We ran DFT-HSE06 on Ag4Al3GaTe8 [Cm] (uniaxial strain ε = -3% along [001]) (remark: doubtful) and found that its calculated bandgap energy is 0.33 eV.
As measured, ZnO (hexagonal) has a band gap of 3.2 eV (300 K, direct). We ran DFT-HSE06 on zinc oxide [I4/m] and found that its calculated bandgap energy is 2.77 eV.
We ran PET-OMat-S (machine-learned potential) on In5AlN4P2 [P3m1] (uniaxial strain ε = -1% along [11-20]) and found that its average volume per atom is 18.1 Å^3/atom.
We ran DFT-HSE06 on TiAg2Al [P4/mmm] and found that its heat of formation is -0.04 eV/atom.
We ran DFT (LDA) on CaCo5 [P6/mmm] and found that its magnetization M is 1.30 μB/atom.
We ran DFT-HSE06 on LaAlF6 [Fm-3m] and found that its effective mass of electrons is 0.63 m₀.
When Mg3Zn5S6Se2 [P3m1] is calculated with PET-MAD-S 1.6 (machine-learned potential), the lowest zone-center optical phonon frequency (negative if imaginary) is 28.61 cm-1.
Experiment gives CIN (R3m) a formation enthalpy of 166.1 kJ/mol (298.15 K). We ran DFT (LDA) on CIN [R3m] (remark: doubtful: it includes the strain energy of another functional's geometry) and found that its heat of formation is 0.45 eV/atom.
As measured, unstrained C6F4I2 (P21/c) has a volume of 17.39 Å³/atom (180 K, diffraction). We ran rVV10 on C6F4I2 [P21/c] (+1% equibiaxial strain in (001)) and found that its average volume per atom is 17.2 Å^3/atom.
When Y5SiS4 [I4/m] is calculated with DFT-HSE06, the heat of formation is -2.01 eV/atom.
In the lab, unstrained FeS2 (Pnnm) shows a volume of 13.61 Å³/atom (diffraction). We ran TPSS on marcasite iron(II) disulfide (uniaxial strain ε = +2.4% along [010]) and found that its average volume per atom is 13.9 Å^3/atom.
When TaSn2S2Se4 [Cm] is calculated with rVV10, the heat of formation is -0.54 eV/atom.
We ran DFT-PBEsol on Hf4Ru5In [P4/mmm] and found that its bulk elastic modulus is 207 GPa.
When UCoP2 [P4/nmm] is calculated with DFT (LDA) (remark: doubtful), the average volume per atom is 14.7 Å^3/atom.
When Hf2PdC [Cmcm] is calculated with DFT-PBEsol, the average volume per atom is 15.1 Å^3/atom.
When ScRh2PtB [P4/mmm] is calculated with DFT-HSE06 (remark: doubtful: it includes the strain energy of another functional's geometry), the heat of formation is -1.02 eV/atom.
We ran DFT-r2SCAN on CsSrCO3F [P-6m2] ((11-20) biaxial strain, ε∥ = -3%, ε⊥ = 0) and found that its effective mass of electrons is 0.53 m₀.
When Bi2Pb2O7 [Fd-3m] is calculated with r2SCANh, the calculated bandgap energy is 2.95 eV.
When C7H5Br2NO2 [P-1] (uniaxial strain ε = -3% along [001]) is calculated with HSE06+D3(BJ), the calculated bandgap energy is 3.69 eV.
When Mg2CrN3 [C2/c] is calculated with SevenNet-l3i5 (machine-learned potential), the average volume per atom is 11.2 Å^3/atom.
When RuFeP2 [P21/m] is calculated with DFT-r2SCAN, the DOS near EF (about ±0.2 eV) is 0.310 states/eV per atom, the spin polarisation in the vicinity of the Fermi level is -17.67 % and the maximum atom-resolved spin moment is 0.590 Bohr magnetons.
We ran HSEsol on Ga3AlSe2S2 [P3m1] (+2.4% axial strain along [1-100] at fixed cross-section) and found that its calculated minimum direct energy gap is 2.181 eV.
When Cu2ZnSiTe3S [Pc] is calculated with DFT-HSE06, the calculated bandgap energy is 1.27 eV.
In experiments on VRh (P4/mmm) at ambient pressure, the volume is 13.58 Å³/atom (diffraction). When L10 VRh (under 9 GPa pressure) is calculated with PET-OMAD-S (machine-learned potential), the average volume per atom is 12.7 Å^3/atom.